Calculated properties

ZnRuMg₂ (No. 44) by PBEsol => Poisson's ratio νH in the Hill approximation 0.287, longitudinal sound velocity vl (polycrystalline) 5.031 km s⁻¹, speed of sound (shear waves, polycrystal) 2.751 km s⁻¹, Debye temperature from elastic constants 365.9 K
Al₂CaSi₂O₈ (No. 147) by r²SCAN => volume 13 Å³ per atom; vs lab value: Al2CaSi2O8 (P-1): volume = 12.87 Å³/atom (diffraction)
Ca2TeF2 (Fmmm) by LDA => volume 18 Å³ per atom
c-Zr₃N₄ (No. 220), +2% biaxial strain in the (001) plane, other dimensions held by PBEsol => lowest zone-center optical phonon frequency (negative if imaginary) 121.2 cm⁻¹
BiGaCdTe₂Se₂ (No. 5) by PBEsol => volume 27 Å³ per atom
SrBaF₄ (No. 123) by PBEsol => G_VRH 29.58 GPa, Hill Young's modulus EH 77.41 GPa, elastic constant C11 104.8 GPa, elastic constant C12 47.73 GPa, elastic constant C13 47.17 GPa
Mg₄CdSTe₄ (No. 44) by r²SCAN => E_f -1.0 eV per atom
NiPdIn₂ (No. 123), +4.5% shear strain between [001] and [100] by PBEsol => density of states N(E) averaged over approximately EF ± 0.2 eV 0.401 states/eV per atom, ⟨vF⟩ 7.827 10⁵ m/s, total energy per atom referenced to zero strain 6.341 meV atom⁻¹, shear stress τ 2.876 GPa
chalcopyrite InCuS₂ (No. 122) by HSE06 => calculated direct gap Eg,dir 1.291 eV; vs lab value: band gap = 1.5 eV (optical absorption and thermoreflectance)
full-Heusler SnRu₂Zr by LDA (VWN) => density of states N(E) averaged over approximately EF ± 0.2 eV 0.124 states/eV per atom
Zn₂STe (No. 156), +1.2% biaxial strain in the (11-20) plane by PBEsol => lowest zone-center optical phonon frequency (negative if imaginary) 28.69 cm⁻¹
Sr3NiO4 (R-3c) by PBEsol => E_f -2.3 eV per atom